How well do first-principles methods describe Rb2GeB4O9 (P21)?

### Volume
| source | value | notes |
|---|---|---|
| lab | 13.58 Å³/atom | 293 K, diffraction |
| r²SCAN | 13.63 Å³/atom | calculated |